crystal & space group & system & method & remark & result & measured \\
\hline
HfTiSi2 & Pmc21 & (010) surface, 15.3 Å film & DFT (PBEsol) & - & density of states within about 0.2 eV of the Fermi level 0.610 states/eV per atom & - \\
MgNi$_{4}$O$_{5}$ & R$\bar{3}$m, No. 166 & - & DFT (PBE) & - & density of states within about 0.4 eV of the Fermi level 0.362 states/eV per atom; spin polarisation near the Fermi level -6.16 %; largest spin moment on one atom 1.514 μB & - \\
Al$_{4}$SiO$_{8}$(001) & C2/m, No. 12 & t$_{film}$ = 7.4 Å & RPBE & doubtful: it includes the strain energy of another functional's geometry & surface energy 1.2 J/m2 & - \\
Mg$_{2}$Pt$_{3}$O$_{8}$(0001) & R$\bar{3}$m, No. 166 & t$_{film}$ = 9.7 Å & DFT (PBE) & - & theoretical band gap 1.8 eV & - \\
SnHfTe3S & Pm, No. 6 & ultrathin sheet, layer count 1 & PBE+D3(BJ) & - & mean distance to the nearest neighbour 2.752 Å; height between the outermost atoms 3.577 Å; lattice constant a 3.824 Å; lattice constant b 7.055 Å & - \\
tungsten disulfide & P6$_{3}$/mmc, No. 194 & - & rev-vdW-DF2 & - & mean electron mass 0.49 m_e & - \\
Zr$_{2}$AuSe$_{4}$ & Fd$\bar{3}$m, No. 227 & - & GFN1-xTB (tight binding) & - & highest zone-centre vibration of the computed cell 265.7 cm⁻¹ & - \\
ScAl3N4 & P3m1 & - & HSE06 hybrid DFT & - & theoretical band gap 4.3 eV & - \\
Ga$_{2}$SeS & - & nanosheet & vdW-DF & doubtful & ionization energy 6.2 eV & - \\
platinum digermanide & Pnnm, No. 58 & - & CHGNet 0.3.0 (machine-learned potential) & - & volume 18 Å³/atom & volume 17.39 Å³/atom (diffraction) \\
zinc-blende gallium arsenide(110) & F$\bar{4}$3m, No. 216 & t$_{film}$ = 6.1 Å & bond-order (force field) & - & surface energy 1.1 J/m2 & surface energy 0.76 J/m² ((110) face, fracture surface energy) \\
Ga3PAs2 & Imm2 & (010) surface, 6.0 Å film & HSE06 hybrid DFT & - & theoretical band gap 1.1 eV & - \\
Cd3SSeTe & Imm2, No. 44 & (010) surface plane, film 8.9 angstroms in thickness & GLLB-SC & - & theoretical smallest direct gap 2.160 eV & - \\
CsCl-type CsBr & Pm-3m & - & HSE06@PBE & - & theoretical band gap 5.8 eV & band gap 7.3 eV \\
copper(001) & Fm$\bar{3}$m, No. 225 & t$_{film}$ = 14.3 Å & DFT (PBEsol) & - & mean distance to the nearest neighbour 2.512 Å; distance between the film's outermost nuclei 12.44 Å; shortest distance between two atoms 2.494 Å & - \\
Si5Ge3 & P1 & - & rVV10 & doubtful: it includes the strain energy of another functional's geometry & energy of mixing from Si and Ge in the Ia-3 structure 36.03 meV/atom & - \\